First-principles data

1. CBr$_{3}$F (Pnma, orthorhombic), pressurized to 6 GPa: r²SCAN+D3(BJ) cell volume per atom 20 Å^3/atom
2. Ru$_{2}$PtAl$_{3}$ (P4/mmm, tetragonal): GGA-PBEsol compression modulus 214 GPa
3. SmBi$_{2}$O$_{4}$Cl (P4/mmm, tetragonal): HSE cell volume per atom 17 Å^3/atom; vs expt.: volume 16.90 Å³/atom (diffraction)
4. CaCo2Sn2 (I4/mmm): AM05 electronic DOS in a window of about ±0.2 eV centered on the Fermi energy 0.676 states/eV per atom